First-principles data

tetragonal Li₂HgSiTe₄ (space group I4̄2m, No. 121) by PBEsol → volume 29.6 Å³/atom
YPbPI2 (space group P-6m2), at 2 GPa by PBE+D3(BJ) → volume 37.8 Å³/atom
orthorhombic Sr₂CrMnO₅ (space group Ima2, No. 46) by PBE+U → volume 14.3 Å³/atom
tetragonal LaYAl₂O₆ (space group P4/mmm, No. 123) by MACE-MPA-0+D3(BJ) (machine-learned potential) → volume 10.5 Å³/atom
monoclinic Ge₃Si₃N₈ (space group C2, No. 5), (001) plane strained biaxially by +1.6% by SevenNet-0 (machine-learned potential) → volume 10.9 Å³/atom
hexagonal Zn₄InGaO₇ (space group P6₃/mmc, No. 194), (0001) plane strained biaxially by -2.4% by MACE-MPA-0 (machine-learned potential) → volume 12.0 Å³/atom
trigonal WMoSe₃Te (space group P3m1, No. 156) by PBE+D3(BJ) → volume 20.8 Å³/atom
monoclinic Si₃C₂Ge (space group Cm, No. 8) by GFN1-xTB (tight binding) → volume 15.1 Å³/atom
monoclinic Ta₂VMn (space group P2/m, No. 10), (001) plane strained biaxially by +1% by LDA → volume 14.5 Å³/atom
marcasite-type RuP₂ (space group Pnnm, No. 58), pressurized to 12 GPa by PBE → volume 13.9 Å³/atom; vs measured: RuP2 (Pnnm) at ambient pressure: volume 14.42 Å³/atom (diffraction)
rhombohedral LaTi₂BiO₆ (space group R32, No. 155), (0001) plane strained biaxially by +1.6% by PBEsol → volume 12.2 Å³/atom
monoclinic IrCo₅ (space group C2/m, No. 12), +1.5% uniaxial deformation along [100] by PBEsol → volume 11.2 Å³/atom
trigonal Co₂NiSi₆ (space group P3̄m1, No. 164) by PBE → volume 12.9 Å³/atom
rhombohedral Al₄HfZrC₅ (space group R3m, No. 160), (0001) plane strained biaxially by -2% by PET-MAD-S 1.6 (machine-learned potential) → volume 11.5 Å³/atom
cubic La₂Si₂O₇ (space group Fd3̄m, No. 227), -1.6% uniaxial deformation along [001] by PBE → volume 11.5 Å³/atom; vs measured: unstrained La2Si2O7 (P-1): volume 13.17 Å³/atom (diffraction)
tetragonal Cd₂SSe (space group P4̄m2, No. 115) by Stillinger-Weber (force field) → volume 26.2 Å³/atom
alpha-cristobalite SiO2 (space group P41212) by PBE+D3 → volume 13.9 Å³/atom; vs measured: volume 14.35 Å³/atom (diffraction)
orthorhombic Pb₂ZnSe₂Te (space group Immm, No. 71) by PBE → volume 27.9 Å³/atom
cubic K (space group Im3̄m, No. 229) by LDA → volume 62.5 Å³/atom; vs measured: volume 71.77 Å³/atom (66 K, diffraction)
WRuIr2O8 (space group Cmmm), +1% biaxial strain in the (010) plane by PBE → volume 11.3 Å³/atom
monoclinic NbTi₂Si₂Ge (space group P2/m, No. 10), (001) plane strained biaxially by +3% by r²SCAN → volume 16.1 Å³/atom
tetragonal ZnSn₃O₄ (space group P4/mmm, No. 123) by rev-vdW-DF2 → volume 16.8 Å³/atom
HfTiN2 (space group P4/mmm), -1% biaxial strain in the (001) plane by LAK → volume 10.7 Å³/atom
TaNbSi2 (space group R-3m) by PBEsol → volume 16.6 Å³/atom